First-principles data

WNbS3Se (P3m1, trigonal), S-site Br (site 3 of 3), 16.7% Br; PBE+D3(BJ); lattice constant a: 3.265 Å; lattice constant c: 12.20 Å; mean distance from the doped site to its 3 nearest neighbours: 2.664 Å; change in volume per atom: 1.036 %
ordered Si0.5Sn0.5 (P1, triclinic); DFT (PBEsol); lattice constant a: 4.199 Å; lattice constant b: 7.368 Å; lattice constant c: 11.20 Å
tetradymite-type Sb2SeTe2 (R-3m), under +2% of biaxial strain in the (0001) plane; PBE+D3(BJ); lattice constant a: 4.272 Å; lattice constant c: 28.66 Å; vs expt.: unstrained Sb2SeTe2 (rhombohedral tetradymite, R-3m): a = 4.178, c = 29.896 Å (300 K, hexagonal setting, powder XRD)
beta-MoSi2, Mo-site W, 1 in 9; DFT (PBE); lattice constant a: 4.614 Å; lattice constant c: 6.615 Å; mean distance from the doped site to its 10 nearest neighbours: 2.634 Å; change in volume per atom: 0.072 %
CdSnSb2 (P3m1); DFT (PBEsol); lattice constant a: 4.605 Å; lattice constant c: 7.494 Å; density: 5.727 g/cm³; mean distance to the nearest neighbour: 2.786 Å; shortest distance between two atoms: 2.729 Å
2H-AlN, N-site C, 12.5% C; r2SCAN meta-GGA; lattice constant a: 3.142 Å; lattice constant c: 4.983 Å; mean distance from the doped site to its 4 nearest neighbours: 1.955 Å; change in volume per atom: 2.284 %
ordered In0.5Al0.5P0.5As0.5 (R3m, rhombohedral); DFT (PBE); lattice constant a: 4.135 Å; lattice constant c: 20.20 Å; density: 4.125 g/cm³; mean distance to the nearest neighbour: 2.453 Å; mean distance from As to its 4 nearest neighbours: 2.552 Å
MgAgAs-type SnAuSc, Sn-site Bi, 1 in 8; DFT (PBEsol); lattice constant a: 6.442 Å; mean distance from the doped site to its 4 nearest neighbours: 2.862 Å; change in volume per atom: 1.077 %